Computed values

At the vdW-DF3-opt2 level, Ca₄NBiTe (Cmcm) shows a volume of 26.0 Å³ per atom. According to LDA, TaH (Cccm) has a volume of 9.8 Å³ per atom. At the PBEsol level, AgCuB₂Se₄ (P1̄) shows a volume of 18.9 Å³ per atom. According to HISS, YNiHgGe2 (I-4m2) has a volume of 18.3 Å³ per atom. At the PBEsol level, ZnCuPtTi (I4̄m2) shows a volume of 13.9 Å³ per atom. At the r²SCAN+D3(BJ) level, Sb₄O₂S₂TeSe (Cm) (uniaxial strain ∥ [010]: -2%) shows a volume of 23.6 Å³ per atom. According to r2SCAN, WGe₅C₆ (C222) (external pressure of 12 GPa) has a volume of 11.7 Å³ per atom. According to r2SCAN, Al5P2Sb2As (P1) has a volume of 24.2 Å³ per atom. At the LDA level, Al₃RhS₆ (R3̄) (uniaxial strain ∥ [0001]: +1.6%) shows a volume of 17.1 Å³ per atom. At the HISS level, SnIrRhHf (F4̄3m) shows a volume of 16.7 Å³ per atom. At the PBEsol level, ordered Mg₀.₅Zn₀.₅O (R3m) (uniaxial strain ∥ [112̄0]: -4.5%) shows a volume of 11.7 Å³ per atom. As measured, unstrained AgZnPO4 (P21/c) has a volume of 14.08 Å³/atom (296 K, diffraction). At the HSE06 level, AgZnPO₄ (silver zinc phosphate) (I4̄) ((001)-plane biaxial strain: -1.6%) shows a volume of 14.3 Å³ per atom. As measured, GaP (F-43m) has a volume of 20.24 Å³/atom (diffraction). At the PBEsol+D3 level, zinc-blende gallium monophosphide (F4̄3m) shows a volume of 20.1 Å³ per atom. In the lab, Ti (P63/mmc) shows a volume of 17.66 Å³/atom (diffraction). At the SG4 level, omega-phase titanium shows a volume of 16.5 Å³ per atom. At the LDA level, HgLi₂Se₂ (I4/mmm) shows a volume of 22.4 Å³ per atom. At the LDA level, Bi₂CdTe₂Se₂ (C2) shows a volume of 29.8 Å³ per atom. When MgTe (P63mc) is measured, the volume is 33.00 Å³/atom (diffraction). According to LDA, MgTe (P42/mnm) has a volume of 34.3 Å³ per atom. According to PBEsol, NiPt2Te6 (R-3) has a volume of 23.5 Å³ per atom. In the lab, InP (F-43m) shows a volume of 25.03 Å³/atom (diffraction). According to HISS, rock-salt InP (Fm-3m) has a volume of 20.2 Å³ per atom. According to TM, Al₂Os₂YB (P4/mmm) has a volume of 15.7 Å³ per atom. According to PET-OMat-S (machine-learned potential), ZnLiHf (P6̄m2) has a volume of 17.0 Å³ per atom. According to GFN1-xTB (tight binding), ordered Sn₀.₂₅Ge₀.₇₅ (P3m1) (uniaxial strain ∥ [112̄0]: -2%) has a volume of 25.9 Å³ per atom. According to PBEsol, AlTi₃Zr₂ (R3̄m) has a volume of 18.4 Å³ per atom. According to AM05, CoTaSi (F4̄3m) has a volume of 14.4 Å³ per atom. According to HSE06, GaZn₂Hf (F222) has a volume of 17.1 Å³ per atom. When TiSe2 (P-3m1) is measured, the volume is 21.80 Å³/atom (diffraction). At the PBEsol level, TiSe2 (P42/mnm) shows a volume of 21.9 Å³ per atom. At the r²SCAN+SOC level, ordered Ba₀.₅Ca₀.₅Te (P4/mmm) shows a volume of 38.8 Å³ per atom. According to SevenNet-0 (machine-learned potential), Sn₄Au₃InCu₄ (I4̄2m) has a volume of 20.4 Å³ per atom. At the rVV10 level, Bi₂SrO₄ (R3̄m) (uniaxial strain ∥ [112̄0]: +3%) shows a volume of 19.8 Å³ per atom. According to PBEsol, Zn₄ScLa (P6/mmm) has a volume of 19.5 Å³ per atom. According to PET-OMAD-S (machine-learned potential), AgGaCl3Br (P1) (-1% uniaxial strain along [100]) has a volume of 29.5 Å³ per atom. At the PET-OMAD-S (machine-learned potential) level, Al₅GaSb₃As₃ (P3m1) shows a volume of 25.9 Å³ per atom.